Simulation summary

Formula	Space group	System	Theory	Remark	ΔHf [eV atom⁻¹]	expt.
In₂PAs	R3̄m, no. 166	-	PBEsol	-	-0.05	-
MnReS₄	P1̄, no. 2	free-standing 2D crystal, layer count 1	MACE-MPA-0+D3(BJ) (machine-learned potential)	-	-0.51	-
NbW₄	R3̄m, no. 166	-	PW91	doubtful: it includes the strain energy of another functional's geometry	-0.06	-
GeSc₂Te₄	I4̄m2, no. 119	-	LDA	-	-0.83	-
TiSiO4	I41md	-	MACE-MPA-0+D3(BJ) (machine-learned potential)	-	-3.00	-
CsRb₃Cl₄	Im3̄m, no. 229	-	vdW-DF-cx	-	-2.40	-
CdZnCl₄	P2/m, no. 10	-	PBE+D3(BJ)	-	-1.18	-
α-silver difluoride	Pbca, no. 61	-	LDA	doubtful: it includes the strain energy of another functional's geometry	-1.24	formation enthalpy -360.1 kJ/mol, or -1.244 eV per atom (at 298 K, from a thermochemical table)
La4Mn3FeSi4	I-42m	-	PET-OMat-S (machine-learned potential)	-	-0.52	-
MgZnRh₄O₈	F4̄3m, no. 216	-	r2SCAN	doubtful: it includes the strain energy of another functional's geometry	-1.35	-
ZrMoCN	P3m1	-	PET-OMat-S (machine-learned potential)	-	-0.75	-
MoGe	P6/mmm, no. 191	-	PBE	-	0.05	-
Na₂TaNbO₆	R3, no. 146	-	PBEsol	-	-2.63	-
HfTiN₂	C2/m, no. 12	-	PET-MAD-S 1.6 (machine-learned potential)	-	-1.95	-
W₂MoS₆	Cm, no. 8	-	PBE+D3(BJ)	-	-0.97	-
Ag₅PS₄	Cmc2₁, no. 36	-	PBE+rVV10L	doubtful: it includes the strain energy of another functional's geometry	-0.10	-
Na₂Se₃ (disodium triselenide)	Cmc2₁, no. 36	-	r2SCAN+rVV10	-	-0.79	-
Si₂GeN₄	I4̄2d, no. 122	-	PBEsol	doubtful: it includes the strain energy of another functional's geometry	-0.83	-
LiAlSe₂ (lithium aluminum diselenide)	I4̄2d, no. 122	-	PET-OMAD-S (machine-learned potential)	-	-1.05	-
InGa₃Al₂N₆	P4̄m2, no. 115	-	SevenNet-l3i5 (machine-learned potential)	-	-0.69	-
Ga₂Al₃P₅	Cm, no. 8	-	PBEsol	-	-0.50	-
SiAs₂O₇	P2₁/c, no. 14	-	r2SCAN	doubtful: it includes the strain energy of another functional's geometry	-1.58	-
ZrSnS₄	P2/m, no. 10	free-standing 2D crystal, layer count 1	optB86b-vdW	doubtful: it includes the strain energy of another functional's geometry	-0.99	-
Ni₄GeSi	Pmn2₁, no. 31	-	PET-OMat-S (machine-learned potential)	-	-0.42	-